cubic gallium(III) phosphide
functional: HSE06+D3
remark: without LO-TO splitting
highest zone-center phonon: 378 cm-1
experiment: highest zone-centre phonon = 367 cm⁻¹ (zinc blende, Raman spectroscopy)

ClCs2H2O6P2Sc (P-3m1)
functional: r2SCAN
remark: without LO-TO splitting
highest zone-center phonon: 2348 cm-1

BN (boron nitride) (P-6m2)
functional: r2SCAN
remark: without LO-TO splitting
highest zone-center phonon: 1372 cm-1
experiment: BN (hexagonal, P63/mmc): highest zone-centre phonon = 1370 cm⁻¹ (Lorentz oscillator parameters from literature infrared data)

Na2Si2O5 (P21/c)
functional: r2SCAN
remark: without LO-TO splitting
highest zone-center phonon: 1162 cm-1